Ba₂CaNbS₆ in C2/m, at 4 GPa / PBEsol / V/N 23 A^3/atom
LaHgSbS in R-3m, -2.4% biaxial strain in the (0001) plane / PBEsol / V/N 27 A^3/atom
Ru₆Ag₆CuNi₃ in Fmm2 / r2SCAN / V/N 14 A^3/atom
C6H4F8N2O6 in P-1, at 2 GPa / PET-OMat-S+D3(BJ) (machine-learned potential) / V/N 10 A^3/atom [experiment: C6H4F8N2O6 (P-1) at ambient pressure: volume 11.69 Å³/atom (293 K, diffraction)]
NiAuSn₈ in C222, -3% biaxial strain in the (001) plane / PET-OMat-S (machine-learned potential) / V/N 24 A^3/atom
TiNi₂Ga in P4/mmm, -1.6% biaxial strain in the (001) plane / PBEsol / V/N 12 A^3/atom [experiment: unstrained TiNi2Ga (Fm-3m): volume 12.71 Å³/atom (diffraction)]
In4SnSe8 in R3m / PBEsol / V/N 27 A^3/atom
gadolinium niobate in C2/c / r2SCAN / V/N 13 A^3/atom
Ti2VAu in P42/mmc / vdW-DF3-opt1 / V/N 15 A^3/atom
Sc₃Fe₂Co₆Ni in R-3m / PET-OMat-S (machine-learned potential) / V/N 13 A^3/atom
IrWO₄ in I4₁md / CHGNet 0.3.0 (machine-learned potential) / V/N 12 A^3/atom
Pt₅Li₄ in I4/mmm / PBEsol / V/N 14 A^3/atom